DFT results

DFT (PBE) run on Pb1 Se2 Sn1 [P4/mmm] finished: formation energy = -0.5 eV per atom
mBJ run on Al1 Cu2 In1 O4 [P-3m1] finished: calculated band gap = 1.0 eV
DFT (PBE) run on Mo1 N2 Nb1 [P-3m1], biaxially strained by +2.4% in the (10-10) plane finished: volume = 11 Å³ per atom
DFT (PBEsol) run on Al1 As4 In3 [Cm], biaxially strained by -1.5% in the (001) plane finished: lattice constant a = 13.79 Å, lattice constant b = 4.165 Å, lattice constant c = 7.397 Å, density = 5.314 g/cm³, mean distance to the nearest neighbour = 2.528 Å, shortest distance from In to its first shell of neighbours = 2.593 Å
DFT (PBE) run on half-Heusler TaFeSb finished: formation energy = -0.3 eV per atom
MEAM (force field) run on rock-salt TiC [Fm-3m], +0.75% biaxial strain in the (001) plane finished: volume = 11 Å³ per atom [measured: unstrained TiC (Fm-3m): volume = 10.13 Å³/atom (diffraction)]
DFT (PBE) run on In1 O6 Sc3 [Cm], biaxially strained by +3.6% in the (010) plane finished: energy relative to the unstrained cell = 27.41 meV/atom, mean in-plane stress, positive in tension = 9.585 GPa
DFT (r2SCAN) run on B2 N1 P1, isolated sheet, biaxially strained in plane by -1.5% finished: ionization potential = 4.8 eV